First-principles data

Task: estimate the r²SCAN with HSE06 band edges result for O vacancy in diopside (CaMgSi2O6) [C2/c] (site 8f at 0.14 0.25 0.68) (remark: further charges may be stable).
Answer: (0/+2) charge transition level above the VBM 3.61 eV and (0/+2) charge transition level below the CBM 3.40 eV

Q: What does r²SCAN give for a neutral Ga monovacancy (VGa) in Zr<sub>3</sub>Mn<sub>2</sub>Ga<sub>6</sub> intermetallic [Pmmn] (4f site (0.01, 0.25, 0.55), under Ga-rich conditions)?
A: The defect formation enthalpy ΔH<sub>f</sub> is 1.58 eV.

Q: What does r²SCAN+rVV10 give for KMgSb (potassium magnesium antimonide) [P4/nmm]?
A: The atomic volume is 31.4 A^3/atom.
Measurements on KMgSb (P4/nmm) find a volume of 31.65 Å³/atom (diffraction).

Q: What does r²SCAN give for the (010) surface of GdNiGe3 [Cmmm] (ending in 2 Ge over Ni)?
A: The sphere-integrated magnetisation of the outermost gadolinium atoms is 7.13 μ_B.

Q: What does r²SCAN+U give for the (010) face of Ba<sub>6</sub>Mn<sub>5</sub>O<sub>16</sub> (barium manganese oxide) [Cmce] (BaO (out of BaMnO) termination above MnO, 2 O, BaO, Mn (out of BaMnO) and BaO)?
A: The surface energy σ is 0.79 J/m^2.

Task: estimate the r²SCAN result for the (110) face of KNa<sub>2</sub>CuO<sub>2</sub> (potassium sodium copper oxide) [I4mm] (half a layer of Na termination above KCuO<sub>2</sub>, from the bulk band edges).
Answer: VBM depth below vacuum 1.87 eV

Q: What does r²SCAN with HSE06 band edges give for a S monovacancy (VS) in AgIn<sub>5</sub>S<sub>8</sub> (silver indium sulfide) [F-43m] (Wyckoff site 16e at 0.87, 0.87, 0.87, growth conditions giving the lowest defect formation energy) (remark: further charges may be stable)?
A: The defect formation energy with E<sub>F</sub> halfway between the VBM and CBM is -0.42 eV.

Task: estimate the r²SCAN with HSE06 band edges result for AgAuF4 [I4/mcm] (remark: only lower bounds).
Answer: p-type doping limit above the VBM -1.19 eV and E<sub>C</sub> − E<sub>F</sub> at the n-type dopability limit 0.54 eV

Q: What does HSE give for a F monovacancy (VF) in BaAgTeF [P4/nmm]?
A: The (0/+1) charge transition level above the VBM is 1.57 eV and the (0/+1) charge transition level below the CBM is 0.95 eV.

Task: estimate the r²SCAN result for the (0001) face of MnNb<sub>4</sub>S<sub>8</sub> (manganese niobium sulfide) [P6<sub>3</sub>/mmc] (half a layer of Mn termination above 4 S).
Answer: out-of-plane displacement of outer manganese atoms (positive away from the slab centre) -0.33 Å

Task: estimate the r²SCAN result for a self-trapped electron in Li4UO5 [I4/m].
Answer: trapping energy 0.80 eV, trap level below the conduction band edge 1.62 eV, lattice distortion energy 0.82 eV and hopping activation energy E<sub>a</sub> 0.28 eV

Q: What does r²SCAN give for the (001) face of Sr<sub>2</sub>MgRhO<sub>6</sub> (strontium magnesium rhodium oxide) [I4/m] (Sr<sub>2</sub>O<sub>2</sub> termination above MgRhO<sub>4</sub>, from the bulk band edges)?
A: The EA is 4.22 eV.